K2CdAsH (P21/m); DD-RSH-CAM; theoretical width of the largest electronic gap close to E$_{F}$: 2.053 eV; theoretical electronic gap between occupied and empty levels: 2.053 eV
V-W compound V$_{8}$W$_{5}$ (R-3m, no. 166), neutral vanadium monovacancy (14-fold site), 52-atom cell, V-rich growth conditions; DFT (PBEsol); ΔE$_{f}$: 2.70 eV
Mg-Sc-Ni compound Mg$_{3}$ScNi$_{4}$ (P4/mmm, no. 123), (110)-oriented surface, slab thickness = 10.9 Å; r2SCAN meta-GGA; theoretical energy band gap: 0.00 eV
Si$_{4}$Ge$_{3}$Sn (Amm2, no. 38), neutral silicon monovacancy (next to 4 Si), supercell size: 32 atoms; AM05; theoretical electronic gap between occupied and empty levels: 0.000 eV
Co-Pt-Ni compound CoPtNi$_{2}$ (I4/mmm, no. 139), (100)-oriented surface, slab thickness = 7.2 Å; optB88-vdW; average DOS within approximately ±0.2 eV of the Fermi level: 1.496 states/eV per atom; spin polarisation of the electronic states near the Fermi level: -75.33 %; maximum local spin moment: 1.925 μB
Y3ZrAs4 (Cmmm), Sb substituting for As (next to 4 Y and 2 Zr), 1 in 16; MS0; average DOS within approximately ±0.4 eV of the Fermi level: 0.249 states/eV per atom
LiNbO2 (P63/mmc); DFT-LDA; theoretical width of the largest electronic gap close to E$_{F}$: 1.957 eV; theoretical electronic gap between occupied and empty levels: 1.607 eV
Ag-Cu compound Ag$_{3}$Cu$_{7}$ (P4mm, no. 99), (110)-oriented surface, slab thickness = 5.8 Å; r2SCAN meta-GGA (remark: doubtful); average DOS within approximately ±0.2 eV of the Fermi level: 0.268 states/eV per atom
Nb-Mo-Pt-Al compound NbMo$_{2}$Pt$_{4}$Al$_{4}$ (Cm, no. 8), neutral molybdenum monovacancy (next to 6 Al and 6 Pt), 33-atom supercell, referenced to the pure elements; vdW-DF3-opt1 (remark: doubtful: it includes the strain energy of another functional's geometry); ΔE$_{f}$: 0.49 eV
V-Ni compound V$_{3}$Ni$_{2}$ (I4/mmm, no. 139), (101)-oriented surface, slab thickness = 9.9 Å; vdW-DF; work function Φ: 3.97 eV
pyrochlore indium digermanate, lithium substitutional on germanium, 1 out of 8; HSE06 hybrid DFT; theoretical width of the largest electronic gap close to E$_{F}$: 1.141 eV; theoretical electronic gap between occupied and empty levels: 0.220 eV; total magnetic moment per cell: 3 μB; maximum local spin moment: 0.486 μB [lab value: undoped In2Ge2O7 (C2/m): band gap = 4.43 eV]
K$_{3}$Ba$_{6}$BiSb$_{2}$O$_{3}$ (C2/m, no. 12); HSE06 hybrid DFT; theoretical energy band gap: 0.79 eV
Nb-V-Mn compound NbV$_{4}$Mn$_{5}$ (P4/mmm, no. 123), (110)-oriented surface, slab thickness = 4.1 Å; r2SCAN meta-GGA (remark: doubtful); mean nearest-neighbor separation: 2.510 Å; distance between the top and bottom atomic planes of the slab: 2.624 Å; shortest interatomic distance: 2.495 Å
InAl$_{4}$P$_{4}$As (Imm2, no. 44), neutral indium antisite on the aluminum site (site 3 of 4), 30-atom supercell, referenced to the pure elements; DFT (PBEsol); ΔE$_{f}$: 0.73 eV
Sc-Pd-Cu compound Sc$_{2}$PdCu$_{2}$ (P4/mbm, no. 127), (100)-oriented surface, slab thickness = 13.7 Å; r2SCAN meta-GGA; theoretical energy band gap: 0.00 eV
In-Au-Sn compound In$_{2}$Au$_{2}$Sn$_{3}$ (I4mm, no. 107), mercury substitutional on indium (12-fold site), 1 out of 10; optB88-vdW; average DOS within approximately ±0.4 eV of the Fermi level: 0.406 states/eV per atom
Ba6Pt2Au (P-31m), neutral Pt vacancy, 27-atom cell, from the pure elements; PET-OMat-S (machine-learned potential); ΔE$_{f}$: 1.80 eV
SnPtSSe$_{3}$ (Cm, no. 8), freestanding sheet, number of layers: 2; rev-vdW-DF2; theoretical minimum direct band gap: 0.851 eV
Ta-Nb compound Ta$_{3}$Nb$_{5}$ (P4/mmm, no. 123); MACE-MPA-0 (machine-learned potential) (remark: without LO-TO splitting); maximum zone-center phonon frequency (no LO-TO splitting): 201 cm-1
mercury(II) sulfide (HgS) (P4$_{2}$/mnm, no. 136); PET-OMAD-S (machine-learned potential); atomic volume: 26.6 Å³/atom [lab value: HgS (F-43m): volume = 25.05 Å³/atom (diffraction)]
Ca-La-Au compound Ca$_{3}$LaAu$_{4}$ (Im-3m, no. 229), neutral calcium interstitial, 32-atom supercell, referenced to the pure elements; DFT (PBEsol); ΔE$_{f}$: 2.61 eV
potassium mercury telluride (K$_{2}$HgTe$_{2}$) (C2/m, no. 12), (010)-oriented surface, slab thickness = 14.1 Å; SG4; theoretical energy band gap: 1.67 eV
Chevrel-phase KMo$_{6}$S$_{8}$; r2SCAN meta-GGA; average DOS within approximately ±0.4 eV of the Fermi level: 0.557 states/eV per atom
Rb2CdCl2Br2 (I4/mmm), (100) surface, 10.4 Å film; PET-OMAD-S (machine-learned potential); specific surface energy: 0.15 J/m^2
Ru-Co-Ni-Al compound Ru$_{2}$Co$_{3}$NiAl$_{6}$ (Pmmm, no. 47), neutral nickel antisite on the aluminum site (next to 6 Al, 4 Co, 2 Ni and 2 Ru), supercell size: 24 atoms; DFT (PBEsol); average DOS within approximately ±0.4 eV of the Fermi level: 0.619 states/eV per atom; spin polarisation of the electronic states near the Fermi level: -4.23 %; total magnetic moment per cell: 1.489 μB; maximum local spin moment: 0.379 μB
tungsten molybdenum sulfide (WMo$_{2}$S$_{6}$), freestanding sheet; HSE06 hybrid DFT; electron affinity χ: 4.16 eV
Pd-Au-Cu-Sn compound PdAuCuSn$_{2}$, film, in (11-20) orientation,, ~9 Å thick, indexed on the ordered crystal's axes, outermost Sn replaced by In; HSE06 hybrid DFT; average DOS within approximately ±0.2 eV of the Fermi level: 0.328 states/eV per atom
Sc$_{8}$CS$_{4}$ (R-3m, no. 166); DFT-LDA (remark: doubtful: it includes the strain energy of another functional's geometry); heat of formation: -1.44 eV/atom
Co-Pt compound Co$_{5}$Pt$_{4}$, film, in (110) orientation,, approx. thickness: 11 Å, orientation: {100} (parent cubic basis), substitution: Fe for outermost Co; DFT (PBEsol); mean nearest-neighbor separation: 2.478 Å; thickness excluding van der Waals radii: 9.068 Å; separation between a replacement atom and the closest atom in the rest of the thin film: 2.425 Å
Cd2ZnSeTe2 (Cm); Stillinger-Weber (force field) (remark: without LO-TO splitting); maximum zone-center phonon frequency (no LO-TO splitting): 293 cm-1
potassium iron silver fluoride (KFeAgF$_{6}$) (C2, no. 5); DFT (PBEsol); lowest q = 0 optical phonon frequency ν$_{opt}$ (minus sign if imaginary): 53.48 cm-1
Fe-Co compound Fe$_{5}$Co (P-3m1, no. 164); optB88-vdW; average DOS within approximately ±0.4 eV of the Fermi level: 1.466 states/eV per atom